PET-OMat-S (machine-learned potential) predicts that TlGaSSe (P4/mmm) (remark: without LO-TO splitting) has a maximum zone-center phonon frequency (no LO-TO splitting) of 180 1/cm.

DFT-LDA predicts that half-Heusler YNiSb has a G_Hill of 66.52 GPa, an E_VRH of 166.1 GPa, a stiffness matrix element C11 of 226.2 GPa, a stiffness matrix element C12 of 52.11 GPa and a stiffness matrix element C44 of 55.50 GPa.

SevenNet-l3i5 (machine-learned potential) predicts that In2GaAlS6 (R3) has a lowest zone-centre optic mode frequency (negative when imaginary) of 45.40 1/cm.

DFT (PBE) predicts that NiAs-type MoN (P63/mmc) has a density ρ of 8.997 g/cm3, a nearest-neighbor distance averaged over all atoms of 2.175 Å, a lattice constant a of 2.918 Å, a c of 5.503 Å and a ⟨d_NN⟩ (Mo site, 6-fold coordination) of 2.175 Å. In the lab, MoN (hexagonal) shows a density of 9.18 g/cm³ (theoretical (full) density).

GW (G0W0@PBEsol) predicts that LiCl (Pm-3m) has a theoretical E_g (direct) of 7.354 eV. Experimentally, LiCl (Fm-3m) has a band gap of 9.33 eV.

r2SCAN meta-GGA gives TiWGa6 (C2/m) an electronic density of states near the Fermi level (within about 0.2 eV) of 0.206 states/eV per atom.

optB88-vdW gives CsCl-type cobalt aluminide a ν (Hill average) of 0.253, an aggregate compressional wave velocity V_P of 7.202 km s⁻¹, a v_t (polycrystal) of 4.140 km s⁻¹ and a Debye temperature derived from elastic moduli of 602.4 K. As measured, CoAl (Pm-3m) has a Debye temperature of 630 K (calorimetric, adiabatic low-temperature calorimetry).

PET-OMat-S (machine-learned potential) gives TaNbC2 (P-6m2) (+1.6% biaxial strain in the (0001) plane) an elastic strain energy of 9.794 meV/atom and an avg. in-plane stress (+ = tension) of 7.119 GPa.

HSE06@PBE predicts that orthorhombic ZnGeN2 (Pna21) has a theoretical E_g (direct) of 3.169 eV. In the lab, ZnGeN2 (Pna21) shows a band gap of 3.4 eV (vapor-liquid-solid grown, photoluminescence).

DFT (PBE) predicts that IrPtSi2 (Pmm2) has an electronic density of states near the Fermi level (within about 0.2 eV) of 0.369 states/eV per atom and an average Fermi velocity of 5.149 10⁵ m/s.

DFT (PBE) gives PZT 50/50 (I4/m) (+1.2% biaxial strain in the (001) plane) a theoretical E_g of 2.1 eV.

PBE+D3(BJ) gives LiAgAu2Cl8 (P-1) an electron effective mass of 1.10 m₀.

HSE06@PBE gives 6H-silicon carbide (P6_3mc) (-0.5% uniaxial strain along [11-20]) a theoretical E_g (direct) of 4.134 eV. In experiments on unstrained SiC (cubic, F-43m), the smallest direct gap is 6.0 eV (300 K).

DFT (PBEsol) gives HfZr2S6 (P-3m1) a density ρ of 5.554 g/cm3, a nearest-neighbor distance averaged over all atoms of 2.530 Å, a lattice constant a of 4.687 Å, a c of 8.694 Å and a ⟨d_NN⟩ (S site, 4-fold coordination) of 2.681 Å.

r2SCAN meta-GGA gives Ni2AuIn3 (Cccm) (remark: doubtful: it includes the strain energy of another functional's geometry) a ΔH_f of -0.2 eV per atom.

SevenNet-l3i5 (machine-learned potential) predicts that yttria (P4_2/nnm) has a ΔH_f of -3.1 eV per atom. Experimentally, Y2O3 (cubic, Ia-3) has a formation enthalpy of -455.4 kcal/mol (298 K).